{"compound": "BaCrS2", "space_group": "P4/nmm, No. 129", "system": "(001)-plane biaxial strain: -1.5%", "method": "WC", "magnetic moment [μB/atom]": 0.98}
{"compound": "Cu2Se", "space_group": "Pn-3m, No. 224", "method": "rSCAN", "atomic volume [Å³/atom]": 23.1, "experimental value": "Cu2Se (F-43m): volume 16.60 Å³/atom (diffraction)"}
{"compound": "La2FeIr4Sn3", "space_group": "P-4m2, No. 115", "method": "PET-OMat-S (machine-learned potential)", "atomic volume [Å³/atom]": 21.4}
{"compound": "LaZrNi2Ge2", "space_group": "P-3m1, No. 164", "method": "r2SCAN", "formation energy from the elements [eV per atom]": -0.82}
{"compound": "MgP2O6", "space_group": "P-31m, No. 162", "method": "PBEsol", "orientationally averaged effective hole mass (harmonic average) [m₀]": 2.737, "VRH shear modulus G [GPa]": 115.5, "Hill-averaged Young's modulus [GPa]": 284.9, "elastic constant C11 [GPa]": 495.4, "elastic constant C12 [GPa]": 151.2}
{"compound": "LiSe", "space_group": "Cmce, No. 64", "method": "r2SCAN", "atomic volume [Å³/atom]": 19.5}
{"compound": "SnGePb8", "space_group": "Imm2", "method": "PBEsol", "mean density of states in a window of roughly ±0.2 eV centred on E_F [states/eV per atom]": 0.253}
{"compound": "Sn6Si3C", "space_group": "R3m, No. 160", "method": "r2SCAN", "mass density [g cm⁻³]": 5.072, "mean nearest-neighbour distance [Å]": 2.510, "cell parameter a [Å]": 4.198, "unit-cell edge length c [Å]": 52.04, "avg. 1NN shell distance (Sn site) [Å]": 2.598}